We ran r2SCAN on Eu2 H7 Re1 (space group Fmm2, #42) and found that its crystal density is 7.08 g/cc, its signed distance to the hull of all other phases (positive above) is -18 meV atom⁻¹ and its atomization energy per atom is 3.34 eV atom⁻¹. When BiZnO2I (space group P4mm) is calculated with r²SCAN+rVV10, the net spin moment is 0.00 μ_B/atom. Measurements on NaNO3 (R-3c) find a highest zone-centre phonon of 1384 cm⁻¹ (powder, film, micro-Raman). We ran r²SCAN, harmonic on NaNO3 (space group P-1) and found that its lowest optical phonon frequency ω<sub>opt</sub>(Γ) in r2SCAN (< 0 if imaginary) is 38 cm⁻¹, its highest zone-centre mode frequency from r²SCAN, neglecting LO–TO splitting is 1424 cm⁻¹, its minimum r2SCAN phonon frequency at cell-doubling zone-boundary points (negative if imaginary) is -23 cm⁻¹, its max. imag. phonon freq. (r2SCAN, listed as negative, 0 if none) is -23 cm⁻¹ and its highest frequency in the r²SCAN phonon dispersion is 1501 cm⁻¹. We ran r²SCAN+rVV10 on ordered Hg<sub>0.5</sub>Cd<sub>0.5</sub>Te (space group Cmmm, #65) and found that its net spin moment is 0.00 μ_B/atom.